Simulation summary

When tetragonal YCoAl₅ (space group P4/mmm) is calculated with r²SCAN, the lattice constant a is 4.181 Å, the lattice constant c is 6.829 Å, the density is 3.933 g/cm³, the mean distance to the nearest neighbour is 2.596 Å, the shortest distance from Al to its first shell of neighbours is 2.451 Å and the longest distance from Al to its first shell of neighbours is 2.987 Å.
We ran r²SCAN on ZrTiMnPd (space group P4mm) and found that its density of states within about 0.4 eV of the Fermi level is 0.711 states/eV per atom and its highest zone-centre vibration of the computed cell is 302.2 cm⁻¹.
When rhombohedral In₄AlN₂As₃ (space group R3m) is calculated with HSE06, the calculated band gap is 0.00 eV.
In the lab, ThSiO4 (I41/amd) shows a formation enthalpy of -2144 kJ/mol (powder, 298 K, oxide melt solution calorimetry). We ran MS1 on ThSiO4 (space group I41/amd) and found that its energy of formation is -3.45 eV/atom.
When In5N2AsSb2 (space group Cm) is calculated with PET-MAD-S 1.6 (machine-learned potential), the lowest optical phonon at the zone centre (negative if imaginary) is 44.51 cm⁻¹.
We ran HSEsol on orthorhombic ordered Hf₀.₅Zr₀.₅O₂ (space group Pmmn) (+1.5% shear, axes [010] and [100]) and found that its calculated band gap is 5.79 eV.
When tetragonal RbBa₂SbO (space group P4/mmm) is calculated with GGA-PBEsol, the bulk modulus is 39 GPa.
We ran PET-OMat-S (machine-learned potential) on tetragonal BaAuIn₂Si (space group I4mm) and found that its bulk modulus is 50 GPa.
When orthorhombic NiAuIn (space group Imma) is calculated with OFR2, the energy of formation is -0.17 eV/atom.
We ran LDA on MgCd2HgSe4 (space group I-42m) (+2.4% biaxial strain in the (001) plane) and found that its volume is 27.3 Å³/atom.
We ran PET-MAD-S 1.6 (machine-learned potential) on monoclinic Rb₂SrPb₂Se₄ (space group C2/m) and found that its elastic Debye temperature is 132.3 K.
We ran GGA-PBEsol on LaZnGe2Si (space group I4mm) and found that its density of states within about 0.2 eV of the Fermi level is 0.341 states/eV per atom, its shear modulus (Hill average) is 18.85 GPa, its Young's modulus (Hill average) is 52.51 GPa, its elastic constant C11 is 118.9 GPa, its elastic constant C12 is 79.92 GPa and its elastic constant C13 is 41.26 GPa.
When monoclinic K₂CdCl₄ (space group C2/m) is calculated with GGA-PBEsol, the shear modulus (Hill average) is 9.15 GPa, the Young's modulus (Hill average) is 23.27 GPa, the highest zone-centre vibration of the computed cell is 236.7 cm⁻¹, the Poisson's ratio (Hill average) is 0.271, the longitudinal speed of sound in a polycrystal is 3.147 km/s and the transverse speed of sound in a polycrystal is 1.763 km/s.
When tetragonal YV₂Ga₂ (space group I4/mmm) is calculated with PBEsol+DMFT, the largest lasting moment of a d shell in the paramagnet is 0.638 μB, the largest instantaneous moment of a d shell is 2.042 μB and the mass enhancement of the quasiparticles is 1.568.
When monoclinic ordered AlSb₀.₂₅As₀.₇₅ (space group P2₁) is calculated with r²SCAN (remark: without LO-TO splitting), the top optical phonon is 353 cm-1.
We ran r²SCAN on cubic IrAl₂ (space group Fm3̄m) and found that its density is 8.158 g/cm³, its mean distance to the nearest neighbour is 2.534 Å, its lattice constant a is 5.852 Å and its mean distance from the Al site to its 4 nearest neighbours is 2.534 Å.
We ran EAM (force field) on Au5Ni (space group P4/mmm) and found that its shear modulus (Hill average) is 31.44 GPa, its Young's modulus (Hill average) is 88.54 GPa, its elastic constant C11 is 213.5 GPa, its elastic constant C12 is 124.2 GPa, its elastic constant C13 is 149.9 GPa and its elastic constant C33 is 171.6 GPa.
We ran rev-vdW-DF2 on ZrNb2N3 (space group R32) and found that its density of states within about 0.4 eV of the Fermi level is 0.335 states/eV per atom.
We ran PET-OMat-S (machine-learned potential) on hexagonal WMoVC₃ (space group P6̄) and found that its elastic constant C44 is 189.0 GPa, its Poisson's ratio (Hill average) is 0.247, its longitudinal speed of sound in a polycrystal is 7.840 km/s, its transverse speed of sound in a polycrystal is 4.545 km/s and its elastic Debye temperature is 695.7 K.
We ran GGA-PBEsol on rhombohedral CsSr₂O₆I (space group R3) (remark: doubtful) and found that its lattice constant a is 6.093 Å and its mean distance to the nearest neighbour is 2.097 Å.
When AgGaSe2O8 (space group C2/m) is calculated with GGA-PBEsol, the lowest optical phonon at the zone centre (negative if imaginary) is 38.29 cm⁻¹.
We ran GGA-PBEsol on monoclinic SnGeSi₂O₈ (space group P2/m) and found that its bulk modulus is 252 GPa.
When CaZn2O3 (space group P63mc) is calculated with PET-MAD-S 1.6 (machine-learned potential) (remark: without LO-TO splitting), the top optical phonon is 613 cm-1.
When rhombohedral ordered Ga₀.₂₅Al₀.₇₅N (space group R3̄m) (-1.5% [11̄00] uniaxial strain) is calculated with r²SCAN, the lowest optical phonon at the zone centre (negative if imaginary) is 151.4 cm⁻¹, the mean lattice thermal conductivity at 300 K is 23.05 W/(m K), the lattice thermal conductivity across the c axis at 300 K is 27.58 W/(m K), the lattice thermal conductivity along the c axis at 300 K is 14.00 W/(m K) and the mean lattice thermal conductivity at 300 K with a single isotope of each element is 23.22 W/(m K).
When monoclinic Rb₄HClBr₂ (space group P2/m) (-3% [001] uniaxial strain) is calculated with DD-r2SCANH, the calculated band gap is 6.47 eV.
When trigonal VMoSe₃Te (space group P3m1) is calculated with rVV10, the elastic constant C13 is 15.40 GPa, the elastic constant C33 is 49.95 GPa, the elastic constant C44 is 11.60 GPa, the largest spin moment on one atom is 0.927 μB and the Poisson's ratio (Hill average) is 0.261.
When monoclinic K₂Lu₄TaNbO₁₂ (space group Cm) is calculated with rev-vdW-DF2 (remark: doubtful: it includes the strain energy of another functional's geometry), the energy of mixing from KLu2NbO6 and KLu2TaO6 in the C2/m structure is -0.031 meV/atom.
When Heusler LuCu₂In is calculated with GGA-PBEsol, the energy of formation is -0.32 eV/atom.
We ran GGA-PBEsol on monoclinic SrPbHgO₂ICl (space group Cm) and found that its lowest optical phonon at the zone centre (negative if imaginary) is 55.42 cm⁻¹, its mean electronic relative permittivity is 5.079 and its long-wavelength refractive index (mean over directions) is 2.254.
We ran mBEEF on InSnSb (space group P63mc) and found that its volume is 29.3 Å³/atom.
When trigonal CdZn₂O₃ (space group P31m) is calculated with r²SCAN, the volume is 13.2 Å³/atom.
When rhombohedral CdZn₃Se₃Te (space group R3m) is calculated with HISS, the mean electron mass is 0.14 m_e.